Simulation summary

1. tetragonal Ca₂MgNP in P4/mmm: PBEsol calculated band gap 0.00 eV
2. epsilon-indium sulfide, -3% biaxial strain in the (11-20) plane: HSE06 lattice constant a 6.492 Å, unit-cell edge length c 17.14 Å, ρ 5.042 g/cm3, average nearest-neighbor distance ⟨dNN⟩ 2.518 Å, minimum first-shell coordination distance d_min of S 2.508 Å, maximum first-shell bond length around sulfur 2.747 Å; vs measured: unstrained In2S3 (I41/amd): density = 4.63 g/cm³; unstrained In2S3 (R-3c): a = 6.561, c = 17.57 Å (diffraction)
3. monoclinic Ag₃CuIn₂ in Pm, +2.25% shear strain between [001] and [010]: HSE06 D(E) averaged from about 0.2 eV below to about 0.2 eV above EF 0.228 states/eV per atom, energy difference ΔE with respect to the unstrained lattice 1.033 meV/atom, shear stress 0.713 GPa
4. hexagonal AgSbSr in P-6m2: SCAN ΔEf -0.81 eV per atom
5. TaVTi4Ga2 in I4/mmm, -1% biaxial strain in the (001) plane: v2-sregTM D(E) averaged from about 0.2 eV below to about 0.2 eV above EF 1.150 states/eV per atom, near-EF spin polarization -10.49 %, maximum spin magnetic moment on a single atom 1.255 Bohr magnetons
6. rhombohedral BiCd₂O₆Sb in R-3: HSE06+BSE refractive index at λ = 589 nm from the Bethe–Salpeter equation 2.488
7. rhombohedral Cd₄PbTe₅ in R3m: r2SCAN (remark: without LO-TO splitting) highest phonon wavenumber at q = 0 (without LO–TO splitting) 153 cm⁻¹
8. rhombohedral CdHg₂Te₄Zn in R3m: WC volume per atom 33.2 Å³ per atom
9. beta-gallium oxide in C2/m, -2.4% uniaxial strain along [100], other dimensions held: PET-MAD-S 1.6 (machine-learned potential) energy difference ΔE with respect to the unstrained lattice 4.946 meV/atom, applied uniaxial stress (σ > 0 for tension) -6.346 GPa
10. tetragonal AuCa₂Pd in P4/mmm: r2SCAN ρab (phonon-limited, 300 K) 11.50 uOhm cm, phonon resistivity ρph parallel to c at T = 300 K 10.16 uOhm cm, electron-phonon mass enhancement parameter λ 0.276, average distance an electron travels between collisions at 300 K 14.00 nm
11. CdHg4Zn3Se8 in R3m: r2SCAN volume per atom 26.8 Å³ per atom
12. trigonal Al₂GaN₃ in P-3m1, +3.6% shear strain between [0001] and [1-100]: DD-r2SCANH calculated band gap 4.56 eV; vs measured: Al2GaN3 (alloy, P63mc): band gap = 4.87 eV (film, optical transmittance and reflectance)
13. NbCo2Zn in Fm-3m, +2.4% biaxial strain in the (001) plane: N12 D(E) averaged from about 0.2 eV below to about 0.2 eV above EF 0.795 states/eV per atom, average vF 2.235 10⁵ m/s, near-EF spin polarization 21.50 %, maximum spin magnetic moment on a single atom 0.365 Bohr magnetons, energy difference ΔE with respect to the unstrained lattice 7.625 meV/atom, average in-plane stress (σxx + σyy)/2 (tensile > 0) 4.555 GPa
14. trigonal Br₆HgLaTl in P312, at 1 GPa: HSEsol calculated direct band gap 2.749 eV
15. tetragonal AuNi₄Sn₃ in P4/mmm, on the lattice of Ni4AuGa3: r2SCAN average nearest-neighbor distance ⟨dNN⟩ 2.526 Å, mean first-shell distance at the Sn site 2.567 Å
16. monoclinic NbSi₂Ta₂Zr in Cm: mBEEF D(E) averaged from about 0.2 eV below to about 0.2 eV above EF 0.603 states/eV per atom
17. hexagonal SiSn₂Ti₃Zr₃ in P-62m: r2SCAN calculated band gap 0.00 eV
18. Sb3AsNb4O16 in P1: PBEsol (remark: without LO-TO splitting) highest phonon wavenumber at q = 0 (without LO–TO splitting) 881 cm⁻¹
19. PtTe in Cmcm: PET-MAD-S 1.6 (machine-learned potential) max. Γ phonon freq. (computed cell) 160.9 cm⁻¹
20. Cu2Ge in Fm-3m: LDA D(E) averaged from about 0.2 eV below to about 0.2 eV above EF 0.365 states/eV per atom, average vF 10.72 10⁵ m/s
21. hexagonal AlGaHf₄N₂ in P-6m2: PBEsol D(E) averaged from about 0.2 eV below to about 0.2 eV above EF 0.314 states/eV per atom, G_Hill 110.3 GPa, Hill-averaged Young's modulus 271.4 GPa, C11 310.4 GPa, C12 89.09 GPa, C13 109.3 GPa
22. Ba2CuO2F in R-3m, +1% biaxial strain in the (0001) plane: r2SCAN strain along the (0001) plane normal -1.794 %
23. rhombohedral B₇NSb₆ in R3: TASK directional harmonic mean hole mass ⟨1/mh*⟩⁻¹ 0.719 m_e
24. Ba2MgTeO6 in C2/m, on the lattice of Sr2MgTeO6: LDA calculated direct band gap 2.722 eV
25. rhombohedral CoRuSi₃V in R3m, -1% biaxial strain in the (0001) plane: r2SCAN+rVV10 volume per atom 13.7 Å³ per atom
26. Be3HgS2Se2 in Fmm2: HSE06 directional harmonic mean hole mass ⟨1/mh*⟩⁻¹ 0.354 m_e, ΔE_mix vs. P-4m2 Be₂SSe and P-4m2 Hg₂SSe 63.84 meV/atom
27. orthorhombic Al₂Co₂GaSi in Imma: LDA (remark: doubtful: it includes the strain energy of another functional's geometry) ΔEf -0.44 eV per atom
28. rhombohedral Br₆Ge₂KTl in R3: PBEsol directional harmonic mean hole mass ⟨1/mh*⟩⁻¹ 0.139 m_e, G_Hill 5.77 GPa, Hill-averaged Young's modulus 14.35 GPa, C11 19.20 GPa, C12 9.20 GPa
29. MgZn4Se3Te2 in Cm: PBEsol (remark: without LO-TO splitting) highest phonon wavenumber at q = 0 (without LO–TO splitting) 291 cm⁻¹
30. rhombohedral MgO₂Zn in R3m, at 2.5 GPa: LAK volume per atom 11.9 Å³ per atom
31. monoclinic MgSeTeZn in Cc: LDA ΔEf -0.77 eV per atom
32. cubic cobalt phosphoselenide in P2₁3: r2SCAN volume per atom 14.5 Å³ per atom